First-principles data

PW91 predicts that rhombohedral Al1 In1 N4 Sc2 (R3m) has a direction-averaged hole mass m_h (harmonic mean) of 0.613 m₀.

DFT-PBEsol predicts that rhombohedral Ba2 N1 (R-3m) has a volume of 33.3 Å^3/atom. As measured, it has a volume of 35.03 Å³/atom (293 K, diffraction).

optB88-vdW gives PbBe2P2 (P-3m1) a density of electronic states g(E) within roughly 0.2 eV on either side of the Fermi level of 0.189 states/eV per atom.

DFT (LDA) gives B2 RuGa (at 4.5 GPa) a volume of 12.9 Å^3/atom. Experimentally, RuGa (Pm-3m) at ambient pressure has a volume of 13.64 Å³/atom (diffraction).

DFT-PBEsol gives hexagonal C3 Mo1 W2 (P-6m2) a lattice parameter along the a axis of 2.896 angstrom, a c of 8.460 angstrom, a mass density of 13.50 g/cm³ and an average nearest-neighbour interatomic distance of 2.186 angstrom.

DFT-PBEsol predicts that MgZnO2 (R-3m) (+0.75% biaxial strain in the (11-20) plane) has a lowest Γ-point phonon frequency excluding acoustic modes (imaginary reported as negative) of 155.4 cm^-1 and a phonon thermal conductivity perpendicular to the c-axis at 300 K of 10.37 W/m-K.

PET-OMAD-S (machine-learned potential) gives PtCu (Pmmn) a formation enthalpy of -0.09 eV atom⁻¹.

DFT-PBEsol gives Cs2AgAsBr6 (Fm-3m) (remark: without LO-TO splitting) a highest phonon wavenumber at q = 0 (without LO–TO splitting) of 172 cm^-1.

DFT-PBEsol predicts that orthorhombic C1 Mo1 Si1 W1 (Pmm2) has a formation enthalpy of -0.02 eV atom⁻¹.

SCAN predicts that K2MgCl4 (I4/mmm) has a calculated energy band gap of 5.69 eV.

DFT-r2SCAN gives vacancy-ordered double perovskite Cs2SnCl6 (Fm-3m) a lattice parameter along the a axis of 10.46 angstrom, a mass density of 3.462 g/cm³ and an average nearest-neighbour interatomic distance of 2.732 angstrom. Experiment gives Cs2SnCl6 (Fm-3m) a = 10.37 Å (K2PtCl6 type (J1_1)).

GFN1-xTB (tight binding) gives Si2GeSn (Pmm2) (+2.25% biaxial strain in the (001) plane) (remark: without LO-TO splitting) a highest phonon wavenumber at q = 0 (without LO–TO splitting) of 439 cm^-1.